Crystal	Symmetry	Case	Functional	Calculated electronic band gap [eV]	expt.
InGa2Al3Sb6	P31m	-3.6% uniaxial strain along [0001], other dimensions held	GGA-PBE	0.28	-
W3MoS3Se5	#156	-1% [11-20] uniaxial strain	GFN1-xTB (tight binding)	0.68	-
zinc thioindate	#186	-1% [1-100] uniaxial strain	PBE+D3(BJ)	0.22	unstrained ZnIn2S4 (hexagonal, P63mc): band gap = 2.4 eV (powder, UV-vis diffuse reflectance)
GeSiO4	#65	+1.5% [100] uniaxial strain	GGA-PBE	3.02	-
Rb2SeBr6	#225	-	HSE06@PBE	2.38	-
TaRu6N7	#148	lattice fixed to that of TaNb6N7	optB88-vdW	0.00	-
PbBeS2	#160	-	GGA-PBE	0.15	-
AlB2PAs2	#156	-	GW (G₀W₀@PBE)	1.44	-
zirconium trisulphide	#11	-	rev-vdW-DF2	1.04	optical gap = 2.17 eV (monoclinic, single crystal, optical transmission)
germanium(II) telluride	#72	-	HSE	0.39	GeTe (amorphous): optical gap = 0.52 eV (298 K, photon energy where absorption coefficient is 100 cm-1)
HfSiC2	Cm	+1.2% shear strain between [001] and [010]	HSE06@PBE	1.49	-
thortveitite-type indium pyrosilicate	-	+1.5% isotropic strain within the (100) plane	HSE06@PBE	4.27	-
carbon	#227	-1% [001] uniaxial strain	HSE06@PBE	4.95	unstrained C (diamond, Fd-3m): band gap = 5.47 eV (300 K)
ScZnAlO4	R3m	-3.6% biaxial strain in the (0001) plane	GGA-PBEsol	3.16	-
Cr3Hf2ZrN6	#38	at 8 GPa	WC	0.00	-
HfCl3	P63/mcm	at 1.5 GPa	r2SCAN+D3(BJ)	0.00	-
Bi2OTe2	#129	-	HSEsol	1.04	-
Cd2STe	#156	+4.5% isotropic strain within the (0001) plane	B3LYP	1.36	-
Al3B5As8	#6	-	LDA	0.00	-
SnAsGe2	#25	-	r²SCAN	0.00	-
Ti2MoWCN	#44	+1.5% isotropic strain within the (001) plane	LDA	0.00	-
SrCaCu2O4	#123	-	GGA-PBE	0.00	-
Cu5NiSn2	#38	at 7.5 GPa	GGA-PBE	0.00	-
tetragonal tin(II) oxide	-	-2% isotropic strain within the (001) plane	PBE+D3(BJ)	0.00	unstrained SnO (P4/nmm): band gap = 0.7 eV